Calculated properties

rock salt indium nitride was studied in PBEsol, where its Voigt–Reuss–Hill shear modulus equals 104.9 GPa, its E_VRH equals 263.3 GPa, its single-crystal elastic constant C11 equals 288.0 GPa, its single-crystal elastic constant C12 equals 124.9 GPa, its single-crystal elastic constant C44 equals 124.1 GPa and its Poisson's ratio ν_H in the Hill approximation equals 0.255.

TaWC in P3m1 (on the lattice of HfWC) was studied in PET-OMAD-S (machine-learned potential), where its single-crystal elastic constant C44 equals 67.65 GPa, its Poisson's ratio ν_H in the Hill approximation equals 0.305, its longitudinal sound velocity v_l (polycrystalline) equals 4.654 km s⁻¹, its transverse elastic wave velocity in the polycrystal equals 2.465 km s⁻¹ and its Debye temperature from elastic wave velocities equals 342.4 K.

Within LDA, GaAl2Sb3 in Imm2 (remark: doubtful: it includes the strain energy of another functional's geometry) is found to have a total-energy difference E − E(ordered Cm) of 0.194 meV per atom.

hexagonal ZrSe in P63/mmc was studied in PBE (remark: without LO-TO splitting), where its highest phonon wavenumber at q = 0 (without LO–TO splitting) equals 213 1/cm.

Within rev-vdW-DF2, PtO2 in P63mc (-1% uniaxial strain along [1-100]) is found to have a calculated min. direct gap of 1.869 eV.

Within PET-OMAD-S (machine-learned potential), In2AsP in P-4m2 (+2.4% biaxial strain in the (001) plane, other dimensions held) is found to have a lowest zone-centre optic mode frequency (negative when imaginary) of 62.20 1/cm.

Hg2SSe in Cm was studied in MS2 (remark: doubtful: it includes the strain energy of another functional's geometry), where its formation energy equals -0.18 eV/atom.

WZ indium arsenide (in the unit cell of InP) was studied in PBE, where its compression modulus equals 80 GPa. Measurements on unstrained InAs (4-coordinated, F-43m) find a bulk modulus of 59.2 GPa.

Within LDA, trigonal GaBiO4 in P3121 (remark: doubtful: it includes the strain energy of another functional's geometry) is found to have a formation energy of -1.07 eV/atom.

Within LDA, anatase-type ZrO2 in I41/amd is found to have a calculated min. direct gap of 4.098 eV. Experiment gives ZrO2 (monoclinic, P21/c) a smallest direct gap of 5.3 eV (electron energy loss spectroscopy).

Within PBEsol, a sheet of BiScSeTe2 is found to have a length of lattice vector a of 4.083 Å, a unit-cell edge length b of 7.189 Å, a nearest-neighbor distance averaged over all atoms of 2.868 Å, a thickness between the outermost atoms of 7.045 Å, a shortest Te–X distance (X in the first shell) of 2.868 Å and a first-shell Te bond distance (max.) of 2.955 Å.

orthorhombic Ta3Se2 in Aem2 was studied in PBE, where its calculated band gap E_g equals 0.00 eV.

hexagonal Ta6AlGeC4 in P-6m2 was studied in PBEsol, where its average volume per atom equals 13.0 Å3/atom.

Within r2SCAN, monoclinic AgFe2F7 in C2/c is found to have a maximum spin magnetic moment on a single atom of 4.240 μ_B.

orthorhombic CdSSe4 in Pmn21 (-1.6% [100] uniaxial strain) was studied in MACE-MPA-0+D3(BJ) (machine-learned potential), where its average volume per atom equals 31.2 Å3/atom.

cubic MnZn in Pm-3m (biaxially strained by +1% in the (110) plane) was studied in PET-OMat-S (machine-learned potential), where its strain energy E_s equals 1.639 meV per atom and its mean biaxial stress (tension positive) equals 1.879 GPa.

Within PBEsol, InAl2Sb3 in P3m1 is found to have a directionally averaged hole effective mass (harmonic mean) of 0.113 mₑ.

trigonal Ti2CN in P-3m1 (+2.25% [0001] uniaxial strain) was studied in PBEsol, where its calculated band gap E_g equals 0.00 eV.

rhombohedral indium oxide (In2O3) in R-3c (in the unit cell of Ti2O3) was studied in PBEsol, where its calculated min. direct gap equals 2.325 eV. In the lab, unstrained In2O3 (bixbyite, Ia-3) shows a band gap of 2.9 eV (direct).

wurtzite InP in P63mc was studied in revTPSS, where its calculated min. direct gap equals 0.873 eV. When InP (P63mc) is measured, the band gap is 1.42 eV (nanostructure, 300 K, photoluminescence).

Within RPBE, orthorhombic CdHgSSe in Pmm2 (biaxially strained by +3.6% in the (001) plane) is found to have a strain energy E_s of 8.962 meV per atom and a mean biaxial stress (tension positive) of 1.332 GPa.

rhombohedral CrPd3 in R-3m (in the unit cell of CrNi3) was studied in r2SCAN, where its D(E) averaged from about 0.2 eV below to about 0.2 eV above E_F equals 0.813 states/eV per atom and its Fermi-surface average of v_F equals 4.729 10⁵ m/s.

cubic MgPb3 in Pm-3m was studied in TPSS, where its average volume per atom equals 28.7 Å3/atom.

Within rVV10, Sn2CS2 in I4/mmm is found to have a formation energy of 0.42 eV/atom.